Calculated properties

Crystal	Symmetry	Case	measured	Method	Remark	Result
M-type LuTaO4	C2/c	Mn substituting for Lu, 1 in 4	-	HSE06	-	calculated largest eigenvalue gap in the neighborhood of the Fermi level 2.916 eV; calculated gap between the highest occupied and lowest unoccupied levels 2.916 eV; net magnetic moment of the simulation cell (spin only) 4 μB; largest on-site spin moment 3.507 μB
trigonal barium hydride nitride	P-3m1	-	Ba2NH (R-3m): volume = 23.97 Å³/atom (293 K, diffraction)	PBEsol	-	cell volume per atom 21.9 Å³ per atom
tetragonal Mg2PdIn	P4/mmm	-	-	PBEsol	-	bulk modulus 76 GPa
wolframite-type magnesium tungsten oxide	-	As_W, 1 of 8 replaced	-	r2SCAN+D3(BJ)-ATM	-	net magnetic moment of the simulation cell (spin only) 1 μB; largest on-site spin moment 0.390 μB
cubic copper(I) tetracyanoborate	P-43m	Cl_C, 1 of 16 replaced	-	HISS	-	calculated largest eigenvalue gap in the neighborhood of the Fermi level 3.708 eV; calculated gap between the highest occupied and lowest unoccupied levels 3.708 eV; net magnetic moment of the simulation cell (spin only) 1 μB; largest on-site spin moment 0.587 μB
tetragonal Ca5Ag	P4/mmm	(110) surface plane, film thickness 10.7 Å	-	PBEsol	doubtful	electronic density of states near the Fermi level (within about 0.2 eV) 1.094 states/eV per atom
monoclinic SrCaN4	C2	Ba_Ca, Ba doping level: 11.1%	-	HSE06	-	electronic density of states near the Fermi level (within about 0.4 eV) 0.355 states/eV per atom
cubic Rb2PbZnF6	Fm-3m	Br_F, 1 of 24 replaced	-	PBEsol+D3(BJ)	doubtful: it includes the strain energy of another functional's geometry	energy of substitution 2.66 eV
monoclinic IrCo2	C2/m	(100) surface plane, film thickness 8.9 Å	-	TM	doubtful: it includes the strain energy of another functional's geometry	surface energy γ 3.31 J m-2
In6TeS2Se3	Cm	sheet, 1 layer	-	r2SCAN+D3(BJ)	doubtful	ionization potential 6.01 eV
trigonal MgHgTe2	P3m1	(11-20) surface plane, film thickness 4.6 Å	-	TM	-	electron affinity χ 3.29 eV
orthorhombic Ba3MgGe2	Ibam	(010) surface plane, film thickness 23.0 Å	-	PBEsol	-	surface energy γ 0.43 J m-2
TiPdAl	P63/mmc	-	-	r2SCAN	-	cell volume per atom 15.2 Å³ per atom
monoclinic ScGa2AlO6	C2/c	(001) surface plane, film thickness 5.2 Å	-	r2SCAN+rVV10	-	surface energy γ 1.41 J m-2
orthorhombic CsTlCu2Cl4	I222	(010) surface plane, film thickness 11.9 Å	-	vdW-DF2	-	ionization potential 6.25 eV
orthorhombic Al4NPAs2	Pmm2	neutral Al_i, 32-atom supercell	-	PBEsol	-	electronic density of states near the Fermi level (within about 0.4 eV) 0.148 states/eV per atom